crystal; space group; system; lab value; method; remark; calculated E_gap [eV]
C2F6Zn; P21/c; at 2 GPa; -; HSE06+D3; -; 6.45
MoHf4S8Te2; P3m1; -; -; r²SCAN+rVV10; -; 0.00
Ga2Pt2ScIn; P-3m1; -; -; MS-PBEl; -; 0.00
corundum-type indium sesquioxide; R-3c; -1.5% [1-100] uniaxial strain; unstrained In2O3 (corundum (α), R-3c): optical gap = 3.7 eV; HSE06 hybrid DFT; -; 2.76
Hg2MgS3; Imm2; -; -; GLLB-SC; -; 1.61
CaTa2O6 (calcium metatantalate); P4/mmm; in the SrTa2O6 lattice; unstrained CaTa2O6 (phase not stated): band gap = 4.0 eV; WC; -; 2.03
NiSi (nickel monosilicide); C2/m; -; NiSi (Pnma): band gap = 0 eV (metallic, no gap); r2SCAN meta-GGA; -; 0.00
PbSrTi2O6; P4/mmm; at 2 GPa; Pb0.5Sr0.5TiO3 (alloy): optical gap = 3.55 eV (film); HSE06 hybrid DFT; -; 3.23
CsKTeSe; P3m1; -1.2% uniaxial strain along [11-20]; -; SCAN; -; 0.94
PdS2Br6; P-1; pressure: 8 GPa; -; GLLB-SC; -; 1.08
C12H6Se6; C2/c; at 4 GPa; -; RS-DDH; -; 1.54
MoW2ZrSe3S5; Pm; +1% strain along the [100] axis, no transverse cell relaxation; -; r²SCAN+D3(BJ); -; 0.00
HfSbS4; C2/m; -; -; HSE06+D3(BJ); -; 0.00
HgNaBr3; Pm-3m; -; -; DFT (PBEsol); -; 0.00
In5Ag; I4/mcm; pressure: 1 GPa; -; HSE12; -; 0.00
VMoCr2N4; P-6m2; -2.25% (0001) biaxial strain, out-of-plane dimension fixed; -; r²SCAN+rVV10; -; 0.00
Nb2FeIr2CoAl2; P-4m2; -; -; DFT (PBEsol); -; 0.00
Mg2Sn2SSe3; P3m1; in the Pb2Mg2SSe3 lattice; -; GW (G0W0@HSE06); -; 1.80
FeCoNi2; I4/mmm; +2.4% biaxial strain in the (001) plane; -; optPBE-vdW; -; 0.00
ZrCuNaSe3; Cmcm; -; ZrCuNaSe3 (Pnma): band gap = 1.0 eV (powder, diffuse reflectance); N12; -; 0.29
R-Nb2O5; C2/m; -0.75% biaxial strain in the (100) plane; unstrained Nb2O5 (phase not stated): band gap = 3.4 eV (approximate); r2SCAN meta-GGA; -; 2.69
GaSe; Pnnm; -; GaSe (ε): band gap = 2.0 eV (298 K, direct); evGW@r²SCAN; -; 2.01
W3MoO12; I4mm; -; -; evGW0@r²SCAN; -; 1.20
γ′-AlPt3; -; (110) in-plane biaxial strain of -0.8%; -; DFT (PBEsol); -; 0.00
Bi2WO6 (BWO); C2/m; -1.5% [010] uniaxial strain; -; HSE06 hybrid DFT; -; 3.09
BaSr2CaSb2O; I4mm; -; -; SCAN0; -; 2.38
GdNbO4; I41/a; -; GdNbO4 (monoclinic fergusonite, C2/c): band gap = 4.93 eV (powder, UV-vis diffuse reflectance); v2-sregTM; -; 3.88
Zn4AuBa5; P4/mmm; +1.5% strain along the [100] axis, no transverse cell relaxation; -; AM05; -; 0.00
LaFeGa5; P4/mmm; -; -; HSE03; "not the ground state; doubtful"; 0.00
SiNH6F; R3m; pressure: 2 GPa; -; B3PW91; -; 7.01
Y4Cu2ZnGa; R-3m; -; -; r²SCAN+rVV10; -; 0.00
Ga2Ir2Fe2TiZr; P-4m2; P-4m2 ordering, 100% unlike pairs; -; HSE06 hybrid DFT; -; 1.28